With HSE06@PBE, we obtain for RbAg3O2 in P-3m1 a calculated band gap of 2.4 eV.
With HSE06@PBE, we obtain for ordered Hf$_{0.5}$Zr$_{0.5}$Sn$_{0.5}$Ge$_{0.5}$O$_{4}$ in Pm (uniaxial [001] strain of -0.5%) a calculated band gap of 3.9 eV.
Calculations on β-Hg$_{2}$MoO$_{4}$ (+2.4% uniaxial deformation along [001], cell otherwise fixed) with HSE06@PBE yield a calculated band gap of 3.0 eV.
Calculations on ordered Ta$_{0.25}$Nb$_{0.75}$Co$_{3}$ in Pmm2 (uniaxial [010] strain of -2.4%) with PBEsol yield a calculated band gap of 0.0 eV.
With PBEsol0, we obtain for HgSeTe$_{2}$Zn$_{2}$ in P3m1 a calculated band gap of 0.5 eV.
Calculations on Ru$_{2}$S$_{2}$SeSn in Pc (-1% biaxial strain parallel to (010)) with PBE yield a calculated band gap of 0.0 eV.
With LDA, we obtain for BaSrZrPbO6 in F-43m a calculated band gap of 2.5 eV.
With PBEsol, we obtain for La2MoSbSe2 in P-4m2 a calculated band gap of 0.0 eV.
Calculations on ordered InGa$_{0.5}$Al$_{0.5}$O$_{3}$ in P$\bar{6}$m2 with HSE06@PBE yield a calculated band gap of 3.2 eV.
Calculations on ordered Ga$_{0.5}$Al$_{0.5}$N in P3m1 (-0.5% biaxial strain parallel to (0001)) with HSE06 yield a calculated band gap of 4.2 eV.
With B3LYP, we obtain for K$_{4}$P$_{2}$Zn in R$\bar{3}$m (+1.5% biaxial strain parallel to (0001)) a calculated band gap of 2.1 eV.
With PBE, we obtain for AsCo$_{2}$S$_{2}$Sb in P2$_{1}$ a calculated band gap of 0.5 eV.
Calculations on stannite Cu$_{2}$GeHgS$_{4}$ with revPBE (remark: doubtful: the gap is so narrow that the bands may be crossed or inverted) yield a calculated band gap of 0.1 eV. Experimentally, Cu2GeHgS4 (high-temperature orthorhombic, Pmn21) has a band gap of 1.6 eV.
Calculations on AsIn$_{3}$NSb in P3m1 with HSE03 yield a calculated band gap of 0.0 eV.
Calculations on As$_{2}$B$_{3}$GaN$_{2}$ in Pmm2 (at a pressure of 8 GPa) with HSEsol yield a calculated band gap of 0.7 eV.
Calculations on an isolated sheet of ordered GeS$_{1.25}$Se$_{0.75}$ with PBE yield a calculated band gap of 0.0 eV.
With GW (G₀W₀@PBE), we obtain for cubic perovskite PbSnO3 in Pm-3m a calculated band gap of 2.7 eV. As measured, PbSnO3 (Fd-3m) has a band gap of 2.8 eV (powder, UV-vis diffuse reflectance).
With PBEsol, we obtain for O$_{6}$SnSr$_{2}$Zr in P4/mmm a calculated band gap of 2.7 eV.
With HSE06, we obtain for ordered Mg$_{0.5}$Zn$_{0.5}$Te in P3m1 a calculated band gap of 2.2 eV.
With r2SCAN, we obtain for an isolated sheet of MoS$_{2}$ (strained +1% along both in-plane axes) a calculated band gap of 0.0 eV.
Calculations on Al$_{8}$MoTi$_{3}$ in Imm2 (+1.5% biaxial strain parallel to (001)) with PBE yield a calculated band gap of 0.0 eV.
Calculations on 4H-CSi (P63mc configuration 1 prior to optimization) with GW (G₀W₀@PBE) yield a calculated band gap of 3.1 eV. When it is measured, the band gap is 3.2 eV (4H, 298 K).
Calculations on GePdPtSi in Pm (at a pressure of 7.5 GPa) with PBEsol yield a calculated band gap of 0.0 eV.
With HSE06, we obtain for Al$_{3}$O$_{6}$Sc in P$\bar{3}$m1 (at a pressure of 4 GPa) a calculated band gap of 6.0 eV.